DFT results

formula	space group	case	functional	remark	highest-frequency Γ mode without LO–TO splitting [1/cm]	measured
θ-CuGa2	-	(001) biaxial strain, ε_∥ = -2.25%, ε_⊥ = 0	PBEsol	without LO-TO splitting	258	-
HfS2	-	sheet, +0.75% uniaxial strain in its plane, at right angles to a shortest lattice vector	PBE	without LO-TO splitting	314	-
Li2InPTe	P4/mmm, No. 123	-	PBEsol	without LO-TO splitting	446	-
CdZn4S3Se2	R3m, No. 160	-	PBEsol	without LO-TO splitting	335	-
LaGeNO2	Pmma, No. 51	-	PBE	without LO-TO splitting	867	-
1T-SnSe2	-	under uniaxial strain of -3% in the [1-100] direction	SevenNet-0+D3(BJ) (machine-learned potential)	without LO-TO splitting	199	-
purple plague (AuAl2)	Fm-3m, No. 225	under uniaxial strain of -0.5% in the [111] direction	r2SCAN	without LO-TO splitting	266	-
GeSSe	P3m1, No. 156	(0001) biaxial strain, ε_∥ = -2.4%, ε_⊥ = 0	PBE+D3(BJ)	without LO-TO splitting	368	-
Y2Al3B3N8	Pm, No. 6	-	PET-OMat-S+D3(BJ) (machine-learned potential)	without LO-TO splitting	1111	-
Al5N2Sb2As	C2, No. 5	-	PET-MAD-S 1.6 (machine-learned potential)	without LO-TO splitting	618	-
AlSb (aluminum antimonide)	R-3m, No. 166	pressure: 4 GPa	r2SCAN	without LO-TO splitting	206	AlSb (F-43m) at ambient pressure: highest zone-centre phonon = 319 cm⁻¹ (infrared reststrahlen reflectivity)
Co2Pt3Si10 (cobalt platinum silicide)	I4/mmm, No. 139	-	MACE-MPA-0 (machine-learned potential)	without LO-TO splitting	339	-
LaCuOS	P4/nmm, No. 129	+0.5% isotropic strain within the (110) plane	PBE	without LO-TO splitting	449	-
TaWCN	P3m1, No. 156	-	PBEsol	without LO-TO splitting	726	-
Lu2TaNbO8 (lutetium tantalum niobium oxide)	C2, No. 5	-	MACE-MPA-0 (machine-learned potential)	without LO-TO splitting	789	-
TlGaTe2 (thallium gallium telluride)	I4/mcm, No. 140	under uniaxial strain of -4.5% in the [001] direction	PBEsol	without LO-TO splitting	227	-
MoOs2Al intermetallic	Fm-3m, No. 225	-	PBEsol	without LO-TO splitting	324	-
Ge	-	-	PBE	without LO-TO splitting	274	highest zone-centre phonon = 300.5 cm⁻¹ (diamond cubic, 300 K, micro-Raman spectroscopy)
Sn2Zn3SeTe4	Cm, No. 8	-	PET-MAD-S 1.6 (machine-learned potential)	without LO-TO splitting	252	-
Te2SnO6	P21/c	-	MACE-MPA-0 (machine-learned potential)	without LO-TO splitting	730	-
TaCo2Al	P4/mmm	-	AM05	without LO-TO splitting	357	-
SbScSe2Te	R3m, No. 160	-	SevenNet-l3i5+D3(BJ) (machine-learned potential)	without LO-TO splitting	238	-
Ge3As4	P63/m, No. 176	-	PET-MAD-S 1.6 (machine-learned potential)	without LO-TO splitting	271	-
SnZrSi2O8	I-4m2, No. 119	using the SnGeSi2O8 cell parameters	PBEsol	without LO-TO splitting	1107	-